[HSEsol] ordered Ga0.5Al1.5O3 (space group R3, no. 146): calculated E_g^dir = 7.11 eV, calculated fundamental gap including spin–orbit effects = 7.03 eV, theoretical density = 4.77 g cm⁻³, energy above the lowest-energy combination of other phases = 8 meV/atom; vs experiment: Ga0.5Al1.5O3 (alloy, R-3c): band gap 7.88 eV (film, XPS energy-loss onset)
[r²SCAN+rVV10] AgNaCsSeCl (space group Cmc21, no. 36): calculated E_g^dir = 0.89 eV
[HSE06] Ag3K2Cs7As2I6 (space group R-3m, no. 166): calculated E_g^dir = 2.17 eV, calculated fundamental gap including spin–orbit effects = 2.10 eV
[HSE06] PbMg4O5 (space group I4/m): calculated E_g^dir = 2.87 eV, calculated fundamental gap including spin–orbit effects = 2.34 eV, theoretical density = 5.64 g cm⁻³, energy above the lowest-energy combination of other phases = 304 meV/atom